Calculated properties

GGA-PBEsol predicts that Co3Mn2S2 (R-3m) (-4.5% biaxial strain in the (0001) plane) has a mean atomic volume of 12 Å3/atom.
GGA-PBE predicts that CaAgIn10 (P6/mmm) has an enthalpy of formation of 0.1 eV per atom.
PW91 gives intermetallic NbMoRu6 (P4/mmm, tetragonal) (biaxial ε∥ = +3%, (001) plane) a mean atomic volume of 15 Å3/atom.
LDA predicts that intermetallic Pt4Ga7Al (Amm2, orthorhombic) has an average DOS within approximately ±0.4 eV of the Fermi level of 0.404 states/eV per atom.
BLYP predicts that BaPbHfZrO6 (Pmmm, orthorhombic) (remark: doubtful: it includes the strain energy of another functional's geometry) has an enthalpy of formation of -3.1 eV per atom.
LDA gives In2ScGa2AlN6 (Cm) (+0.5% uniaxial strain along [001]) an electron band mass of 0.20 mₑ.
LDA predicts that CaCdPb (P-62m) has an enthalpy of formation of -0.5 eV per atom.
PBE+D3(BJ) predicts that Li2GeO3 (Cmc21) (+0.5% biaxial strain in the (010) plane) (remark: doubtful) has a mh* (harmonic average over directions) of 3.046 mₑ.
In experiments on unstrained InAs (F-43m), the volume is 27.79 Å³/atom (diffraction). r²SCAN+D4 gives zinc-blende InAs (F-43m) (+1% biaxial strain in the (001) plane) a mean atomic volume of 28 Å3/atom.
Experiment gives unstrained Sb16Te3 (R-3m) a = 4.282, c = 108.702 Å (powder, 90 K, diffraction). PBE+D3(BJ) predicts that Sb16Te3 (R-3m) (+2% biaxial strain in the (0001) plane) has an a of 4.404 Å, a unit-cell parameter c of 104.3 Å, a D_calc of 6.627 g/cm³, an average nearest-neighbor distance of 2.984 Å, a shortest bond length from Te to its first coordination sphere of 3.036 Å and a distance from Te to its farthest first-shell neighbor of 3.165 Å.
r²SCAN gives InGaSTe (Pm) (+2.4% biaxial strain in the (001) plane) (remark: doubtful: the k-points may have missed a band edge, or a crossing of bands) an electron band mass of 0.41 mₑ.
Experiment gives CsCl (Fm-3m) at ambient pressure a volume of 43.24 Å³/atom (diffraction). r²SCAN gives rock-salt CsCl (Fm-3m, cubic) (P = 4 GPa) a mean atomic volume of 36 Å3/atom.